At the r2SCAN meta-GGA level, cubic CuIr₅S₈ (copper iridium sulfide) (space group F4̄3m) shows a formation energy of -0.41 eV atom⁻¹. At the r2SCAN meta-GGA level, tetragonal Zr₂ZnSb₃ (zirconium zinc antimonide) (space group P4̄m2) shows a formation energy of -0.60 eV atom⁻¹. According to r2SCAN+rVV10, monoclinic Ba₃Au₂Bi₄ intermetallic (space group C2/m) has a formation energy of -0.79 eV atom⁻¹. At the r2SCAN meta-GGA level, rhombohedral NiAgZn₂ intermetallic (space group R3̄m) shows a formation energy of -0.04 eV atom⁻¹. At the r2SCAN+rVV10 level, Ge3Te2Se (space group C2/m) shows a formation energy of -0.05 eV atom⁻¹. According to r2SCAN meta-GGA, orthorhombic Na₂TlGdO₄ (sodium thallium gadolinium oxide) (space group Fmmm) has a formation energy of -2.05 eV atom⁻¹. At the r2SCAN+rVV10 level, rhombohedral K₂Pd₂Tl intermetallic (space group R3̄m) shows a formation energy of -0.14 eV atom⁻¹. According to r2SCAN+rVV10, Cs3BaCa2I9 (space group P-3m1) has a formation energy of -1.83 eV atom⁻¹. At the r2SCAN meta-GGA level, orthorhombic YAg₅Ga₇ intermetallic (space group Imm2) shows a formation energy of -0.12 eV atom⁻¹. According to r2SCAN+rVV10, monoclinic As2 Cl3 La6 P1 (space group C2/m) has a formation energy of -1.98 eV atom⁻¹. At the r2SCAN meta-GGA level, tetragonal RuRhSn₄ intermetallic (space group I4/mcm) shows a formation energy of -0.20 eV atom⁻¹. Measurements on As4S4 (C2/c) find a formation enthalpy of -33.6 kJ/mol for AsS, or -0.174 eV per atom (at 298 K, by fluorine bomb calorimetry). At the r2SCAN+rVV10 level, monoclinic As₄S₄ (tetraarsenic tetrasulfide) (space group C2/c) shows a formation energy of -0.16 eV atom⁻¹. According to r2SCAN+rVV10, Sr3InO (space group C2/m) has a formation energy of -1.34 eV atom⁻¹. According to r2SCAN meta-GGA, Ca2PdPt3Al4 (space group P-4m2) has a formation energy of -1.05 eV atom⁻¹. According to r2SCAN meta-GGA, monoclinic Y₄CoSn intermetallic (space group C2/c) has a formation energy of -0.35 eV atom⁻¹. According to r2SCAN meta-GGA, Bi2PuO6 (space group Immm) has a formation energy of -1.88 eV atom⁻¹. At the r2SCAN meta-GGA level, monoclinic C3 Eu2 O9 (space group C2) shows a formation energy of -2.18 eV atom⁻¹. According to r2SCAN+rVV10, rhombohedral Cs₄Pm₃HoS₈ (cesium promethium holmium sulfide) (space group R3̄m) has a formation energy of -2.15 eV atom⁻¹. According to r2SCAN+rVV10, triclinic C₁₈H₂₀O (space group P1̄) has a formation energy of -0.08 eV atom⁻¹. According to r2SCAN meta-GGA, RhSnIrO6 (space group P42nm) has a formation energy of -1.21 eV atom⁻¹. Experimentally, LaSi2 (I41/amd) has a formation enthalpy of -183 kJ/mol (298 K). At the r2SCAN meta-GGA level, monoclinic LaSi₂ (lanthanum disilicide) (space group C2/m) shows a formation energy of -0.61 eV atom⁻¹. At the r2SCAN meta-GGA level, hexagonal PtIn₆Ge₂ (platinum indium germanide) (space group P6̄2m) shows a formation energy of -0.10 eV atom⁻¹. At the r2SCAN+U level, triclinic SrLa₃Ti₄O₁₂ (strontium lanthanum titanium oxide) (space group P1) shows a formation energy of -3.55 eV atom⁻¹. At the r2SCAN meta-GGA level, monoclinic Ti₅Co₂ intermetallic (space group C2/c) shows a formation energy of -0.12 eV atom⁻¹. At the r2SCAN meta-GGA level, tetragonal Ra₃Ti₂O₇ (radium titanium oxide) (space group I4/mmm) shows a formation energy of -3.19 eV atom⁻¹. At the r2SCAN meta-GGA level, tetragonal TiCoPt₂ intermetallic (space group I4/mmm) shows a formation energy of -0.76 eV atom⁻¹. At the r2SCAN meta-GGA level, tetragonal Sr₅Tl₃ intermetallic (space group I4/mcm) shows a formation energy of -0.41 eV atom⁻¹. At the r2SCAN meta-GGA level, tetragonal Li₄Au₂ZnSn intermetallic (space group P4̄m2) shows a formation energy of -0.49 eV atom⁻¹. At the r2SCAN+rVV10 level, triclinic C₁₀H₁₆O₄S₂ (space group P1̄) shows a formation energy of -0.34 eV atom⁻¹. According to r2SCAN meta-GGA, orthorhombic In1 P3 Si1 (space group Pnma) has a formation energy of -0.23 eV atom⁻¹. At the r2SCAN meta-GGA level, tetragonal Ti₄CuAg intermetallic (space group P4/mmm) shows a formation energy of -0.08 eV atom⁻¹. At the r2SCAN meta-GGA level, Cr6AlSn (space group R-3) shows a formation energy of 0.09 eV atom⁻¹.